DFT-PBE predicts that CuP2 in P21/c has a formation energy of -0.14 eV/atom. When it is measured, the formation enthalpy is -121 kJ/mol, or -0.418 eV/atom (298 K).

DFT-HSE06 predicts that HgSb₄S₈ in C2/c (at the r2SCAN+rVV10 geometry) has a calculated least direct gap of 1.85 eV.

PBE+D3 predicts that CaTa₄O₁₁ (calcium tantalum oxide) in P6₃22 has a static dielectric constant of 41.7. When it is measured, the static permittivity is 30 (in the basal plane, LCR meter).

BLYP gives LiH in Fm-3m a formation energy of -0.48 eV/atom. Measurements on it find a formation enthalpy of -91 kJ/mol (NaCl type, 298 K).

DFT-PBEsol gives chalcopyrite cadmium silicon arsenide a calculated band gap of 0.60 eV. In the lab, it shows a band gap of 1.55 eV.

PBE+D3 predicts that B20 iron germanide has a net magnetic moment of 0.52 μB/atom. Experiment gives it a saturation moment per atom of 0.5 μB (cubic B20).

CAM-B3LYP gives Ag5IO6 in R-3c (on the r2SCAN structure) a calculated least direct gap of 4.13 eV. In the lab, it shows a band gap of 1.4 eV (optical).

DFT-PBEsol gives YAuGe (yttrium gold germanide) in P6₃mc a lattice constant a of 4.413 Å and a lattice constant c of 7.216 Å. In the lab, it shows a = 4.41, c = 7.309 Å (diffraction).

r²SCAN+D3 predicts that pyrochlore lanthanum hafnate in Fd3̄m has a formation energy of -3.88 eV/atom.

r²SCAN, at 300 K with vibrations predicts that V₂Ta Laves phase in Fd3̄m has a volume of 15.0 Å³/atom. In the lab, V2Ta (Fd-3m) shows a volume of 15.29 Å³/atom (diffraction).

r²SCAN+rVV10 predicts that intermetallic La₃Ni in Pnma has a volume of 29.4 Å³/atom.

BLYP gives B2 thallium chloride a highest phonon at Γ with LO-TO splitting of 136 cm⁻¹ and a LO phonon at Γ of 136 cm⁻¹. In the lab, it shows a zone-centre LO phonon of 158 cm⁻¹ (infrared reflectivity oscillator fit).

revPBE gives ZnNa₂Ge₂S₆ in Cc (remark: it relaxed far from the starting structure) a volume of 25.9 Å³/atom. As measured, it has a volume of 22.68 Å³/atom (293 K, diffraction).

PBE0 predicts that CoFe2O4 in Imma has a spin moment of Co of 2.58 μB and a spin moment of Fe of 4.00 μB.

PBE0 predicts that AuCu3-type Pd₃Y has a volume of 17.2 Å³/atom. When it is measured, the volume is 16.89 Å³/atom (diffraction).

PBE+D3 gives trigonal strontium digermanide a formation energy of -0.55 eV/atom.